Sr9Cr5O18 (Cmc21): theory against experiment

Volume
- calculated, r2SCAN+U: 13.72 Å³/atom
- expt.: 13.70 Å³/atom (diffraction)